formula; symmetry; case; observed; functional; remark; ΔE_f [eV atom⁻¹]
InGaSb₂; Cm, no. 8; -; -; r²SCAN+D3(BJ)-ATM; doubtful: it includes the strain energy of another functional's geometry; 0.0
4H-SnS2; P63mc; -; SnS2 (P-3m1): formation enthalpy -150 kJ/mol (298 K, thermochemical tables); rSCAN; doubtful: it includes the strain energy of another functional's geometry; -0.5
GeSb₂Se₂Te₂; R3m, no. 160; -; -; PBE; doubtful: it includes the strain energy of another functional's geometry; -0.2
FeB-type TiSi; -; -; formation enthalpy -159 kJ/mol; PBEsol; doubtful: it includes the strain energy of another functional's geometry; -0.8
SnGeTe₃Se; -; 2D form; -; PBEsol; -; 0.0
Sc₃InAl₂N₆; Cm, no. 8; -; -; MACE-MPA-0 (machine-learned potential); -; -1.3
Mg₂SSe; R3m, no. 160; -; -; PET-OMAD-S (machine-learned potential); -; -1.3
SnPtS₂Se₂; Pm, no. 6; -; -; SevenNet-l3i5+D3(BJ) (machine-learned potential); -; -0.4